Simulation summary

Formula, Symmetry, Case, Functional, Result, experiment
ordered In0.625Al0.375As, R3m, "silicon incorporated on the aluminum sublattice (SiAl) (site 1 of 3), 1 in 9", HSE06, calculated largest gap near E_F 0.314 eV; calculated gap between the highest occupied and lowest unoccupied levels 0.000 eV, -
Al3 Ga4 N7, R3m, -, HSE06, calculated largest gap near E_F 3.596 eV; calculated gap between the highest occupied and lowest unoccupied levels 3.596 eV, -
tetragonal AgGaS2, -, -, rVV10, calculated largest gap near E_F 0.909 eV; calculated gap between the highest occupied and lowest unoccupied levels 0.909 eV, "band gap 2.63 eV (chalcopyrite, direct)"
Ca3 O1 Si1, Imma, "tantalum incorporated on the calcium sublattice (TaCa) (10-fold site), 1 in 18", HISS, calculated largest gap near E_F 0.283 eV; calculated gap between the highest occupied and lowest unoccupied levels 0.283 eV; net magnetic moment of the simulation cell (spin only) 3 μB; maximum local spin moment 1.366 μB, "undoped Ca3 O1 Si1 (Imma): band gap 0.87 eV (powder, diffuse reflectance)"